Computed values

HSE06 hybrid DFT gives CdF6LiMg in P42nm a max. abs. magnetic moment per F atom (within atomic spheres) of 0.21 μB and a max. abs. magnetic moment per Cd atom (within atomic spheres) of 0.19 μB.

HSE06 hybrid DFT gives Br6CeNa2Tl in R3 a max. abs. magnetic moment per Ce atom (within atomic spheres) of 0.99 μB.

HSE06 hybrid DFT gives hübnerite (manganese tungstate) a max. abs. magnetic moment per Mn atom (within atomic spheres) of 4.20 μB. Measurements on it find an ordered moment of 4.5 μB (wolframite, monoclinic P2/c, for Mn, 9 K, neutron diffraction).

HSE06 hybrid DFT gives Ag2Cl6Mn in R-3 a max. abs. magnetic moment per Mn atom (within atomic spheres) of 3.25 μB.

HSE06 hybrid DFT predicts that CoCuO8S2 in P21/c has a max. abs. magnetic moment per Co atom (within atomic spheres) of 2.63 μB and a max. abs. magnetic moment per Cu atom (within atomic spheres) of 0.79 μB.

HSE06 hybrid DFT gives Eu2F8U in I4/mmm a max. abs. magnetic moment per Eu atom (within atomic spheres) of 6.67 μB and a max. abs. magnetic moment per U atom (within atomic spheres) of 2.01 μB.

HSE06 hybrid DFT predicts that Al15Fe9O32 in C2 has a max. abs. magnetic moment per Fe atom (within atomic spheres) of 4.01 μB.

HSE06 hybrid DFT predicts that YFeSbO6 in P312 has a max. abs. magnetic moment per Fe atom (within atomic spheres) of 3.36 μB and a max. abs. magnetic moment per O atom (within atomic spheres) of 0.11 μB.